Calculated properties

Pt, neutral monovacancy (V_{Pt}), 27-atom supercell, elemental reference states / DFT (PBEsol) / formation enthalpy: 0.91 eV; vs experiment: Pt (fcc, Fm-3m): vacancy formation energy 1.51 eV (monovacancy, quenching)
(0001) dhcp Al surface, 16.5 Å thick layer / DFT-LDA / density of states within about 0.2 eV of the Fermi energy: 0.410 states/eV per atom
Sc4InN5 [R-3m], neutral In-on-Sc antisite (site 2 of 2), 30-atom cell, from the pure elements / rev-vdW-DF2 (remark: doubtful: it includes the strain energy of another functional's geometry) / formation enthalpy: 4.84 eV
In2Al3P2As3 [Cm], neutral As-on-In antisite (next to 3 As and 1 P), 30-atom cell, from the pure elements / DFT (PBEsol) (remark: doubtful: it includes the strain energy of another functional's geometry) / formation enthalpy: 1.52 eV
tetragonal SrTiO3 [I4/mcm] / DFT (PBE) (remark: doubtful: it includes the strain energy of another functional's geometry) / enthalpy of formation: -3.15 eV per atom; vs experiment: SrTiO3 (Pm-3m): formation enthalpy -400.9 kcal/mol (298 K)
ordered In₀.₂₅Ga₀.₅Sc₀.₂₅N [P3m1] / PET-OMAD-S (machine-learned potential) / V/N: 13.1 Å^3/atom
(112̄0) CoCu surface [R3̄m], 7.5 Å thick layer / EAM (force field) / surface energy σ: 1.99 J m-2
(100) orthorhombic MgSiN₂ surface, 5.3 Å thick layer / DFT (PBE) / ionization energy: 4.82 eV
SrS, film with its surfaces parallel to the (001) planes, slab thickness of about 9 Å / r2SCAN meta-GGA / ionization energy: 4.68 eV
TaNb₂CN₂ [Immm] / PET-MAD-S 1.6 (machine-learned potential) / V/N: 11.0 Å^3/atom
Zr₃Al [P6₃/mmc] / EAM (force field) / V/N: 22.3 Å^3/atom; vs experiment: Zr3Al (Pm-3m): volume 21.18 Å³/atom (diffraction)
(100) BiCuSeO surface [P4/nmm], 7.8 Å thick layer / DFT-LDA (remark: doubtful: it includes the strain energy of another functional's geometry) / surface energy σ: 0.58 J m-2
3R-MoSe2 [R3m] / PBE+D3(BJ) / lattice parameter a: 3.284 Å / lattice parameter c: 18.98 Å / mass per unit volume: 7.135 g cm⁻³ / mean nearest-neighbor separation: 2.528 Å / mean bond length at the Se site for 3-fold coordination: 2.528 Å; vs experiment: a = 3.292, c = 19.392 Å (3R); MoSe2 (2H, P63/mmc): density 6.9 g/cm³
ordered In₀.₅Ga₀.₅Se₀.₅Te₀.₅ [P3m1], substitutional iodine on the tellurium site (I_{Te}) (next to 3 Ga), site fraction 1/8 / PBE+D3(BJ) / lattice parameter a: 4.067 Å / average distance from the impurity site to the 3 nearest atoms: 2.847 Å / relative change in mean atomic volume: 0.596 %
Sc₂CSe [R3m], neutral carbon vacancy (V_{C}), 28 atoms per supercell / DFT (PBE) / average outward movement of the atoms coordinating the defect site: 0.207 Å / maximum host-atom displacement: 0.281 Å
(112̄0) Li₄CdP₂ surface [R3̄m], 8.7 Å thick layer / HSE06@PBE / ionization energy: 4.72 eV